{"compound": "SrTiGe", "space_group": "P4/nmm", "system": "on the lattice of SrMnGe", "method": "AM05", "net magnetic moment [μB per atom]": 0.17}
{"compound": "AuAg3", "space_group": "Fmmm", "method": "PBEsol", "lattice constant a [Å]": 5.743, "lattice constant b [Å]": 5.755, "lattice constant c [Å]": 8.091, "density [g/cm³]": 12.93, "mean distance to the nearest neighbour [Å]": 2.868, "mean distance from Ag to its 12 nearest neighbours [Å]": 2.870}
{"compound": "TiIr₇", "space_group": "Fm3̄m", "system": "-1% biaxial strain in the (001) plane", "method": "r2SCAN", "density of states within about 0.2 eV of the Fermi level [states/eV per atom]": 0.568, "energy relative to the unstrained cell [meV/atom]": 5.727, "mean in-plane stress, positive in tension [GPa]": -6.602}
{"compound": "Cd4ZnS3Te2", "space_group": "R3m", "method": "HISS+SOC", "theoretical smallest direct gap [eV]": 0.640, "hole mass (harmonic mean over directions) [m_e]": 0.260}
{"compound": "Hf3TiP4", "space_group": "P3m1", "system": "at 7.5 GPa", "method": "r2SCAN", "lowest optical phonon at the zone centre (negative if imaginary) [cm⁻¹]": 94.68}
{"compound": "InGaAlSb₃", "space_group": "Cc", "method": "MACE-MPA-0 (machine-learned potential)", "formation energy [eV per atom]": -0.15}
{"compound": "TiCoPtGa", "space_group": "I-4m2", "system": "at 4 GPa", "method": "LDA", "density of states within about 0.2 eV of the Fermi level [states/eV per atom]": 0.430, "mean Fermi velocity [10⁵ m/s]": 2.252}
{"compound": "InGaAl4P6", "space_group": "P3m1", "method": "PBEsol+D3(BJ)", "theoretical band gap [eV]": 1.13}
{"compound": "ScInAl2N4", "space_group": "R-3m", "method": "r2SCAN+rVV10", "theoretical smallest direct gap [eV]": 2.778}
{"compound": "InSiS₃", "space_group": "P3̄1m", "system": "-0.5% biaxial strain in the (0001) plane", "method": "r2SCAN+D3(BJ)", "lowest optical phonon at the zone centre (negative if imaginary) [cm⁻¹]": 59.11}
{"compound": "CdNbPt2", "space_group": "P4/mmm", "method": "PBEsol", "density of states within about 0.2 eV of the Fermi level [states/eV per atom]": 0.407}
{"compound": "MgSiO₃ post-perovskite", "space_group": "Cmcm", "system": "-2% uniaxial strain along [010]", "method": "PBEsol", "remark": "without LO-TO splitting", "highest zone-center phonon frequency [cm⁻¹]": 807, "experiment": "unstrained MgSiO3 (R-3): highest zone-centre phonon 802 cm⁻¹ (powder, 293 K, Raman spectroscopy)"}